Computed values

At the DFT-PBEsol level, alpha-germanium telluride shows a cell parameter a of 4.162 Å, a cell parameter along the c axis of 10.45 Å, a ρ of 6.362 g cm⁻³ and a ⟨d<sub>NN</sub>⟩ of 2.836 Å. Experiment gives it a = 4.19, c = 10.6 Å (rhombohedrally distorted NaCl type) and a density of 6.2 g/cm³.
According to DFT-r2SCAN, NaLaHf2O6 (space group I-42m) (-2% biaxial strain in the (110) plane) (remark: doubtful) has a m<sub>e</sub>* of 1.09 m_e.
At the DFT-r2SCAN level, hexagonal RbZnCO<sub>3</sub>F (space group P-6m2) shows a mean atomic volume of 13.3 Å³/atom.
At the DFT-PBEsol level, FeNiB2 (space group P21/m) (-0.8% uniaxial strain along [001]) shows a longest center-to-vertex distance in the Fe coordination polyhedron of 2.136 Å and an avg. transverse strain ε<sub>T</sub> of 0.291 %.
According to DFT-PBEsol, monoclinic Ti<sub>3</sub>SiS<sub>8</sub> (space group C2/m) has an average S-site bond length (3 nearest neighbors) of 2.374 Å.
According to MACE-MPA-0 (machine-learned potential), cubic perovskite SrNbO3 (space group Pm-3m) (-0.75% biaxial strain in the (001) plane) has a mean atomic volume of 13.4 Å³/atom. Measurements on unstrained SrNbO3 (Pnma) find a volume of 13.07 Å³/atom (diffraction).
At the DFT-PBEsol level, Li4Au2SiSn (space group R3m) shows a density of electronic states g(E) within roughly 0.2 eV on either side of the Fermi level of 0.248 states/eV per atom.
According to DFT-r2SCAN, monoclinic LiZn<sub>2</sub>O<sub>3</sub> (space group C2/c) (-2.4% uniaxial strain along [010]) (remark: doubtful) has a density of electronic states g(E) within roughly 0.4 eV on either side of the Fermi level of 0.522 states/eV per atom.
According to MACE-MPA-0 (machine-learned potential), rhombohedral AgCrSeTe (space group R3m) (+1.5% biaxial strain in the (0001) plane) has a mean atomic volume of 29.2 Å³/atom.
According to optB88-vdW, tetragonal Mn<sub>6</sub>AuGaC<sub>2</sub> (space group P4/mmm) (-0.5% biaxial strain in the (100) plane) has a net magnetic moment μ of 1.41 μB per atom.
According to DFT-PBEsol, β-tin (+2% biaxial strain in the (001) plane) has a cell parameter a of 5.945 Å, a cell parameter along the c axis of 3.123 Å, a ρ of 7.144 g cm⁻³, a ⟨d<sub>NN</sub>⟩ of 3.073 Å, a minimum first-shell distance around Sn of 3.073 Å and a longest center-to-vertex distance in the Sn coordination polyhedron of 3.123 Å. Measurements on unstrained Sn (body-centred tetragonal, I41/amd) find a density of 7.28 g/cm³. Measurements on unstrained Sn (tetragonal, I41/amd) find a = 5.832, c = 3.182 Å (powder, 298 K, X-ray diffraction).
According to DFT-PBEsol, cubic HfTa<sub>3</sub>C<sub>4</sub> (space group Pm-3m) has a lowest ω<sub>opt</sub>(Γ) (< 0 if imaginary) of 156.9 cm-1.